First-principles data

formula, symmetry, case, method, remark, calculated band-gap energy [eV], expt.
vacancy-ordered double perovskite Cs₂TeCl₆, -, -, PBEsol+SOC, -, 2.60, "optical gap = 3.15 eV (powder, 300 K, UV-vis absorption)"
triclinic C₁₄H₈Fe₂N₆O₄S₄, P1̄, -, PBEsol+DMFT, -, 0.66, -
tetragonal Ga1 Pb1 Rh2 Y1, P4/nmm, -, HSE06 hybrid DFT, doubtful: it relaxed to a cell whose proportions differ from the given one's by over 8%, 0.00, -
hexagonal Fe4 Ni1 Pt1, P6/mmm, -1% isotropic strain within the (0001) plane, DFT-LDA, -, 0.00, -